Q: What does HSE give for NiTi [P21/m]?
A: The average volume per atom is 13.4 Å^3/atom.
Experimentally, NiTi (P21/m) has a volume of 13.73 Å³/atom (diffraction).